DFT results

Crystal & Space group & Case & Functional & Remark & net magnetic moment μ [μ_B/atom] & experimental value \\
\hline
tetragonal Co₄AgCu₃ & #139 & under uniaxial strain of +2.4% in the [001] direction & optB86b-vdW & - & 0.86 & - \\
elpasolite Rb₂NaFeF₆ & - & - & BLYP & - & 0.50 & - \\
Co3Pd3In2Sb2 & Pmm2 & - & revPBE & - & 0.26 & - \\
tetragonal CrTiCN & #123 & uniaxially strained by -3% along [100], zero transverse strain & LDA & not the ground state; doubtful & 0.25 & - \\
tetragonal Ba₂HfMnO₆ & #123 & keeping the Ba₂TiMnO₆ lattice & GGA-PBEsol & - & 0.30 & - \\
VTe₂ & - & 2D sheet, keeping the CrTe₂ lattice & GGA-PBEsol & - & 0.29 & - \\
monoclinic Mg₂RuMnO₆ & #14 & - & PBE+U & - & 0.11 & - \\
cubic LaGdB₁₂ & #225 & - & GGA-PBEsol & - & 0.48 & - \\
tetrataenite (NiFe) & - & optimized from a Cmmm geometry & GGA-PBE & - & 1.58 & NiFe (alloy, Fm-3m): saturation moment per atom = 1.64 μB (magnetic induction) \\
orthorhombic NaLa₄VO₈ & #65 & - & r²SCAN & - & 0.00 & - \\
hexagonal Ta₃FeS₆ & #182 & - & HSE06 & - & 0.11 & - \\
tetragonal Fe & #139 & (001)-plane biaxial strain: -0.5% & GGA-PBE & - & 0.00 & Fe (bct, I4/mmm): saturation moment per atom = 2.2 μB (40 K, 0.8 nm film on MgO(001), Au capped, polarised neutron reflection) \\
tetragonal NdZn₂Si₂ & #139 & pressure: 8 GPa & LDA & - & 0.70 & - \\
monoclinic VPtTe₄ & #10 & (001)-plane biaxial strain: -2% & GGA-PBE & - & 0.28 & - \\
tetragonal VO₂ & #87 & pressure: 10 GPa & HSE03 & - & 0.33 & - \\
tetragonal MnFe₂Al & #139 & (100)-plane biaxial strain: +1.5% & GGA-PBEsol & - & 0.00 & unstrained MnFe2Al (Fm-3m): saturation moment per atom = 0.33 μB (spontaneous magnetisation) \\
trigonal AlTiO₃ & #156 & - & PBE+D3(BJ) & - & 0.20 & - \\
WCoGe & P-62m & spins alternating (0001) planes & LDA (VWN) & - & 0.00 & - \\
tetragonal La₂RuAlO₆ & #123 & - & GGA-PBEsol & doubtful & 0.03 & - \\
rhombohedral MnSnCl₆ & #146 & (0001)-plane biaxial strain: +3% & HSE06 & - & 0.62 & - \\
tetragonal Sr₂RuSnO₆ & #87 & (100)-plane biaxial strain: +1% & GGA-PBE & not the ground state & 0.20 & - \\
Pd2CoAl & P3m1 & at 2.5 GPa & optB88-vdW & - & 0.33 & - \\
NbV3O8 & P2/m & - & GGA-PBE & - & 0.33 & - \\
cubic Fe₄Co₃Ni & #229 & - & r²SCAN & - & 2.28 & - \\
cubic Laves phase TiCo₂ & - & - & r²SCAN & doubtful & 0.67 & - \\
hexagonal Nb₂V₂MnC₃ & #194 & - & GGA-PBE & - & 0.36 & - \\
orthorhombic VTi₃O₈ & #21 & keeping the NbTi₃O₈ lattice & LDA & - & 0.08 & - \\
NiPS3 & C2/m & +1% uniaxial strain along [100] & PBE+D3(BJ) & not the ground state & 0.39 & - \\
monoclinic CoFeTiO₅ & #8 & - & r²SCAN & - & 0.00 & - \\
Fe6SnGe2Si3 & P3m1 & - & GGA-PBEsol & - & 0.52 & - \\
tetragonal TiMo₃Co₈ & #115 & - & GGA-PBEsol & - & 0.30 & - \\
Li4Cu2Fe2O7 & C2/c & - & PBE+U & - & 0.00 & - \\